We ran DFT (PBE) on tetragonal HfTiO$_{4}$ (space group I-4m2) (-1% biaxial strain in the (100) plane) and found that its lattice parameter c is 10.06 angstrom, its crystal density is 6.255 g/cm³, its ⟨d$_{NN}$⟩ is 1.987 angstrom, its minimum first-shell distance around Hf is 2.020 angstrom, its maximum distance from Hf to its first-shell neighbors is 2.174 angstrom and its strain along the (100) plane normal is 0.786 %. In the lab, unstrained HfTiO4 (Pbcn) shows a density of 7.21 g/cm³.

We ran DFT (r2SCAN) on rhombohedral Mn$_{2}$Ir$_{4}$HgGe (space group R-3m) (-3% biaxial strain in the (0001) plane) and found that its electronic density of states near the Fermi level (within about 0.2 eV) is 0.476 states/eV per atom, its spin polarisation in the vicinity of the Fermi level is 74.55 %, its maximum local spin moment is 3.624 μ_B, its E$_{strain}$ is 34.19 meV atom⁻¹ and its mean in-plane normal stress in the tension-positive convention is -12.45 GPa.

We ran DFT (r2SCAN) on δ-WN (space group P-6m2) (+3% biaxial strain in the (0001) plane, other dimensions held) and found that its electronic density of states near the Fermi level (within about 0.2 eV) is 0.515 states/eV per atom, its average Fermi velocity is 6.923 10⁵ m/s, its E$_{strain}$ is 46.98 meV atom⁻¹ and its mean in-plane normal stress in the tension-positive convention is 23.36 GPa.

We ran revPBE on trigonal Ti$_{2}$W$_{3}$CN$_{4}$ (space group P3m1) (-1% biaxial strain in the (0001) plane) and found that its electronic density of states near the Fermi level (within about 0.2 eV) is 0.386 states/eV per atom.

We ran DFT-LDA on Pb2GeSi (space group R3m) and found that its electronic density of states near the Fermi level (within about 0.2 eV) is 0.520 states/eV per atom and its average Fermi velocity is 8.021 10⁵ m/s.

We ran PET-OMAD-S (machine-learned potential) on trigonal Zn$_{2}$SnTe$_{3}$ (space group P3m1) (remark: doubtful: it includes the strain energy of another functional's geometry) and found that its E$_{f}$ is -0.2 eV per atom.

We ran revPBE on AlB2-type TiB$_{2}$ (space group P6/mmm) (-2% biaxial strain in the (11-20) plane) and found that its electronic density of states near the Fermi level (within about 0.2 eV) is 0.116 states/eV per atom.

We ran BLYP on rhombohedral ScTaPd$_{2}$Si$_{2}$ (space group R3m) and found that its atomic volume is 19 Å3/atom.

When EuSc₂PdSi₃ (space group Pnma, no. 62) is calculated with PBE+U, the maximum local spin moment is 6.730 μ_B.

When monoclinic Fe$_{9}$Rh$_{3}$B$_{4}$ (space group Pm) is calculated with DFT (PBE), the theoretical band gap on the k-point mesh, which may exceed the true gap (0 if below 0.1 eV) is 0.00 eV.

We ran PBE+U on orthorhombic CaLaCrO$_{4}$ (space group Cmcm) and found that its theoretical band gap on the k-point mesh, which may exceed the true gap (0 if below 0.1 eV) is 2.97 eV.

We ran DFT (PBEsol) on orthorhombic CuInF$_{4}$ (space group Cmmm) and found that its maximum local spin moment is 0.149 μ_B.

When CaCu5-type ThIr$_{5}$ is calculated with DFT (PBEsol), the E$_{f}$ is -0.4 eV per atom.

We ran DFT (PBE) on monoclinic MnFeGa$_{2}$F$_{10}$ (space group C2/m) (+3% biaxial strain in the (001) plane) and found that its maximum distance from Fe to its first-shell neighbors is 1.916 angstrom and its strain along the (001) plane normal is -3.679 %.

When trigonal LaLuO$_{3}$ (space group P3m1) (+1.5% biaxial strain in the (0001) plane) is calculated with DFT (PBEsol), the static dielectric constant ε$_{0}$ is 22. As measured, unstrained LaLuO3 (perovskite, Pnma) has a static permittivity of 22 (single crystal).

When trigonal YAl$_{2}$Si$_{2}$ (space group P-3m1) (+1.2% uniaxial strain along [1-100]) is calculated with PET-OMat-S (machine-learned potential), the atomic volume is 20 Å3/atom. When unstrained YAl2Si2 (P-3m1) is measured, the volume is 20.06 Å³/atom (diffraction).